{"formula": "AsP₃", "sg": "Pm", "case": "ultrathin sheet, 2-layer-thick film", "xc": "HSE12", "computed lowest direct band-gap energy E_dir [eV]": 2.139}
{"formula": "ordered Cd₀.₂Zn₀.₈S", "sg": "Imm2", "case": "(100) facet, 5.8 Å thick", "experiment": "Cd0.2Zn0.8S (alloy, F-43m): band gap = 3.25 eV (film, 190 nm, optical absorption)", "xc": "r²SCAN+D3(BJ)", "computed lowest direct band-gap energy E_dir [eV]": 2.716}
{"formula": "GaIn₅Se₅Te", "sg": "Cm", "case": "ultrathin sheet, 2-layer-thick film", "xc": "PBEsol+D3(BJ)", "computed lowest direct band-gap energy E_dir [eV]": 0.989}
{"formula": "Cd2HgSeTe2", "sg": "Cm", "xc": "OFR2", "computed lowest direct band-gap energy E_dir [eV]": 0.193}
{"formula": "AlBaGaTe₄", "case": "slab model of the (100) surface, thickness: approx. 8 Å, indexing: ordered cell", "xc": "PBEsol+D3", "computed lowest direct band-gap energy E_dir [eV]": 1.661}
{"formula": "lanthanum fluoride selenide", "sg": "P6₃/mmc", "case": "(112̄0) facet, 8.4 Å thick", "experiment": "bulk LaSeF (P63/mmc): band gap = 2.81 eV (powder, diffuse reflectance)", "xc": "hybrid DFT (HSE06)", "computed lowest direct band-gap energy E_dir [eV]": 3.007}
{"formula": "ordered Sr₀.₇₅Ca₀.₂₅S", "sg": "P4/mmm", "case": "(110) facet, 11.8 Å thick", "xc": "HISS", "computed lowest direct band-gap energy E_dir [eV]": 3.983}
{"formula": "BiF₅Sr", "sg": "C2/c", "case": "(110) facet, 8.4 Å thick", "xc": "hybrid DFT (HSE06)", "computed lowest direct band-gap energy E_dir [eV]": 6.528}